1. CsCl-type RuAl, -1.2% [001] uniaxial strain: r2SCAN theoretical band-gap energy 0.00 eV [experiment: unstrained RuAl (Pm-3m): band gap = 0 eV (metallic, no gap)]
2. HfAu2 (space group I4/mmm): HSE06 V/N 18.4 Å3/atom
3. RbSnH (space group #11): HSE12 theoretical minimum direct energy gap 1.139 eV
4. Zn2Ge (space group #225): RPA@r2SCAN formation energy 0.07 eV atom⁻¹